Simulation summary

DFT (PBEsol) gives Co₂Ta₃W (Fmm2) a volume of 15 Å³ per atom. r2SCAN meta-GGA predicts that AuCu₃Zn₄ (P4/mmm) has a density of states within about 0.2 eV of the Fermi level of 0.241 states/eV per atom. DFT (PBEsol) predicts that CaSn2 (Cmcm) has an energy of formation of -0.5 eV per atom. r2SCAN meta-GGA gives Al₃Ga₂InP₆ (P3m1) a volume of 21 Å³ per atom. MS-B86bl gives CNbSnW (P6̄m2) a density of states within about 0.2 eV of the Fermi level of 0.633 states/eV per atom. DFT (PBEsol) gives Sb₂Se₃Sn₂Te₂ (Cm) a bulk modulus of 38 GPa. WC gives α-tantalum hemicarbide a density of states within about 0.2 eV of the Fermi level of 0.246 states/eV per atom. r2SCAN meta-GGA predicts that Bi₄La₃Y (Cmmm) (remark: without LO-TO splitting) has a top optical phonon of 147 cm⁻¹. DFT-LDA gives CdSe₇Y₄ (Cm) a calculated band gap of 0.6 eV. As measured, unstrained BAs (F-43m) has a volume of 13.63 Å³/atom (diffraction). GFN1-xTB (tight binding) predicts that wurtzite boron arsenide (-4.5% uniaxial strain along [0001]) has a volume of 13 Å³ per atom. PET-OMat-S (machine-learned potential) predicts that Ga₃PtTa₂ (R3̄m) has an energy of formation of -0.3 eV per atom. HSE06 hybrid DFT predicts that AsBr₆Li₂Tl (R3̄) (remark: without LO-TO splitting) has a top optical phonon of 275 cm⁻¹. r2SCAN meta-GGA predicts that BaRhSiO6 (P312) has a volume of 14 Å³ per atom. PET-OMat-S (machine-learned potential) predicts that AlIn₄N₃Sb₂ (Imm2) has a volume of 21 Å³ per atom. SevenNet-0+D3(BJ) (machine-learned potential) predicts that ordered AgAlSe₀.₅S₁.₅ (C2) has a shear modulus (Hill average) of 15.39 GPa, a Young's modulus (Hill average) of 42.48 GPa, a highest zone-centre vibration of the computed cell of 404.7 cm⁻¹, a Poisson's ratio (Hill average) of 0.380, a longitudinal speed of sound in a polycrystal of 4.320 km/s and a transverse speed of sound in a polycrystal of 1.899 km/s. DD-r²SCANH gives ordered Sc₀.₂₅In₀.₂₅Al₀.₅N (P4̄m2) (at 5 GPa) a calculated band gap of 3.7 eV.